Simulation summary

rigid-ion Morse (force field) run on magnesium zinc oxide (Mg5ZnO6) in No. 65, (001) plane strained biaxially by +0.5% finished: volume = 9.5 Å³/atom
DFT (PBEsol) run on Sr2HfRuO6 in I4/m finished: volume = 12.7 Å³/atom
MEAM (force field) run on SiC in No. 8 finished: volume = 10.3 Å³/atom; vs measured: SiC (R3m): volume = 10.33 Å³/atom (diffraction)
Stillinger-Weber (force field) run on Hg4SSeTe2 in Pm finished: volume = 29.9 Å³/atom
MACE-MPA-0 (machine-learned potential) run on magnesium cadmium zinc oxide (Mg2CdZn2O5) in No. 44 finished: volume = 13.1 Å³/atom
MS2 run on CsCl-type AuLi finished: volume = 14.4 Å³/atom
PET-MAD-S 1.6 (machine-learned potential) run on K2NiF4-type Sr2ZrO4, (001) plane strained biaxially by +2.4% finished: volume = 16.0 Å³/atom
GFN1-xTB (tight binding) run on titanium aluminum nitride (Ti4AlN3) in No. 194, uniaxial strain ε = +3% along [0001] finished: volume = 10.4 Å³/atom; vs measured: unstrained Ti4AlN3 (P63/mmc): volume = 11.33 Å³/atom (diffraction)